Calculated properties

1. PtNiCo2 (P4mm): DFT (PBEsol) (remark: without LO-TO splitting) highest optical phonon frequency at Γ 265 cm-1
2. potassium trifluorostannate(II) (KSnF3) (Pm-3m): DFT (PBEsol) (remark: without LO-TO splitting) highest optical phonon frequency at Γ 129 cm-1
3. NaYSi2O6 (P4/mmm): SevenNet-l3i5 (machine-learned potential) (remark: without LO-TO splitting) highest optical phonon frequency at Γ 879 cm-1
4. SnCdSeTe (P4/mmm): DFT-LDA (remark: without LO-TO splitting) highest optical phonon frequency at Γ 119 cm-1
5. TiWAs2 (Imm2), +1% biaxial strain in the (010) plane, other dimensions held: DFT (PBEsol) (remark: without LO-TO splitting) highest optical phonon frequency at Γ 327 cm-1
6. ordered Al0.5Ga0.5N (P3m1): DFT (PBE) (remark: without LO-TO splitting) highest optical phonon frequency at Γ 685 cm-1
7. CdZrCSe (P3m1), -2% uniaxial strain along [0001]: DFT (PBE) (remark: without LO-TO splitting) highest optical phonon frequency at Γ 736 cm-1
8. niobium disulfide (NbS2), 2D form, on the lattice of NbSe2: DFT (PBE) (remark: without LO-TO splitting) highest optical phonon frequency at Γ 370 cm-1
9. HfTa3C4 (Pm-3m): PET-OMAD-S (machine-learned potential) (remark: without LO-TO splitting) highest optical phonon frequency at Γ 658 cm-1
10. cuprous oxide (Cu2O) (Pn-3m), +1.5% uniaxial strain along [111]: DFT (PBEsol) (remark: without LO-TO splitting) highest optical phonon frequency at Γ 665 cm-1 [expt.: unstrained Cu2O (cuprite, Pn-3m): highest zone-centre phonon 605 cm⁻¹ (single crystal, infrared reflectance with Kramers-Kronig transformation)]
11. Sc2PbSnO6 (R-3): MACE-MPA-0 (machine-learned potential) (remark: without LO-TO splitting) highest optical phonon frequency at Γ 637 cm-1
12. cubic cesium tin bromide, -1% uniaxial strain along [110]: DFT (PBE) (remark: without LO-TO splitting) highest optical phonon frequency at Γ 41 cm-1